ZrTi2N3 [P-3m1], neutral Ti vacancy, 24-atom cell | r2SCAN | N(E) within ~0.4 eV of EF: 0.341 states/eV per atom
tetragonal SrPd2Ge2 [I4/mmm] | r2SCAN | N(E) within ~0.4 eV of EF: 0.516 states/eV per atom
monoclinic MgPdPt2N3F3 [Pm] | PET-MAD-S 1.6 (machine-learned potential) | formation energy: -0.59 eV per atom
SnSi3 [P3m1], Al substituting for Sn, 1 in 9 | r2SCAN | substitutional energy: -0.20 eV
α-ZnP2 [P43212] | PET-MAD-S 1.6 (machine-learned potential) | formation energy: -0.34 eV per atom [lab value: formation enthalpy = -101.7 kJ/mol (tetragonal, 298 K)]
Rh, (111) film, about 11 Å thick, with Ni for the outermost Rh | RPBE | magnetic moment: 0.39 μB per atom
trigonal MgAl2Si2 (11-20) [P-3m1], 4.1 Å film | PBEsol | calculated energy gap: 0.28 eV
monoclinic MoSn2S6 [C2/m] | vdW-DF | mean atomic volume: 24.4 Å³ per atom
trigonal Hg3S2Te (11-20) [P3m1], 6.6 Å film | PBEsol (remark: doubtful: it includes the strain energy of another functional's geometry) | surface energy γ: 0.26 J/m^2
hexagonal KSnAs [P63mc] | r2SCAN | lattice constant a: 4.139 angstrom | unit cell dimension c: 12.81 angstrom | calculated density: 4.067 g/cc | average nearest-neighbor distance: 2.921 angstrom | min. internuclear distance: 2.729 angstrom [lab value: a = 4.103, c = 12.845 Å]
rhombohedral ZrWCO [R3m], Nb(Zr), 1 in 7 | PET-MAD-S 1.6 (machine-learned potential) | substitutional energy: 0.93 eV
tetragonal NiAl4 (110) [I4/m], 4.3 Å film | MEAM (force field) | surface energy γ: 1.20 J/m^2
Hf2CN [P2/m], neutral Hf vacancy (site 4 of 4), 24-atom cell | r2SCAN | mean outward NN displacement Δr around the defect: 0.092 angstrom | largest host-atom relaxation distance: 0.123 angstrom
tetragonal ordered Hg0.5Zn0.5Te [P-4m2], v(Te)^×, 32-atom cell, from the pure elements | PET-OMat-S (machine-learned potential) | ΔEf: 1.60 eV
rhombohedral IrCuAl4 (11-20) [R-3m], 8.3 Å film | r2SCAN (remark: doubtful: it includes the strain energy of another functional's geometry) | surface energy γ: 1.51 J/m^2
trigonal ZrPtS2Se2 [P3m1], Ta(Zr), 1 in 4 | rev-vdW-DF2 | lattice constant a: 3.637 angstrom | unit cell dimension c: 11.23 angstrom | average distance from the dopant site to its 6 nearest neighbors: 2.554 angstrom | relative variation of the volume per atom: -1.569 %
Zn3Tl3Al2GaO12 [Cm] | WC (remark: doubtful: it includes the strain energy of another functional's geometry) | formation energy: -1.74 eV per atom
trigonal CaPb3I8 [P-3m1], 2D sheet, 2 layers | PBE | electron affinity: 3.67 eV
TaMoS4 [P-6m2], neutral Ta-on-Mo antisite, 24-atom cell, from the pure elements | SevenNet-l3i5 (machine-learned potential) (remark: doubtful: it includes the strain energy of another functional's geometry) | ΔEf: -0.45 eV
monoclinic In2AlGaN4 [Pm] | PBEsol+D3 | mean atomic volume: 13.0 Å³ per atom
cubic ordered Cd0.75Zn0.25S [P-43m], Cd(i)^×, 32-atom cell, from the pure elements | r2SCAN | ΔEf: 2.77 eV
trigonal NbSi2C3 [P3m1] | PBEsol | N(E) within ~0.2 eV of EF: 0.496 states/eV per atom | elastic stiffness constant C11: 393.1 GPa | elastic stiffness constant C12: 120.7 GPa | elastic stiffness constant C13: 104.5 GPa | elastic stiffness constant C33: 427.6 GPa | elastic stiffness constant C44: -3.34 GPa
tetragonal cobalt(II) fluoride (CoF2) [P42/mnm], In(Co), under -1.6% of biaxial strain in the (001) plane, 1 in 8 | r2SCAN | total magnetization of the cell: 20 μB | largest local magnetic moment (spin contribution): 2.552 μB
rhombohedral ordered MgS0.8Te0.2 [R-3m], v(Mg)^× (site 3 of 3), 30-atom cell, from the pure elements | PET-MAD-S 1.6 (machine-learned potential) | ΔEf: 3.54 eV
rhombohedral ordered Sr0.2Ca0.8S (11-20) [R-3m], 8.1 Å film | optB88-vdW | calculated smallest direct gap: 2.518 eV
rhombohedral Li3In2 [R-3m] | r2SCAN | N(E) within ~0.4 eV of EF: 0.201 states/eV per atom
Mg3STe2 [P3m1], (11-20) surface, 10.9 Å film | PBEsol | electron affinity: 3.43 eV
monoclinic Ag2CuSn (010) [P21/m], 6.8 Å film | r2SCAN | average nearest-neighbor distance: 2.737 angstrom | geometric slab thickness excluding atomic radii: 5.009 angstrom | min. internuclear distance: 2.641 angstrom
hexagonal ZrCrN2 [P-6m2] | PBEsol | N(E) within ~0.4 eV of EF: 0.625 states/eV per atom | spin polarization P close to the Fermi level: 37.13 % | largest local magnetic moment (spin contribution): 1.646 μB
rhombohedral NbSiC2 [R3m] | PET-MAD-S 1.6 (machine-learned potential) | lowest optical phonon frequency at Γ (imaginary shown as negative): 176.0 cm-1
trigonal HfSSe [P3m1], 2D sheet, 3 layers | optB88-vdW (remark: doubtful) | IP: 6.04 eV
trigonal PbSi11 [P3m1], B(Si) (site 5 of 11), 1 in 44 | PBEsol | lattice constant a: 3.876 angstrom | unit cell dimension c: 19.30 angstrom | average distance from the dopant site to its 4 nearest neighbors: 2.104 angstrom | relative variation of the volume per atom: -1.743 %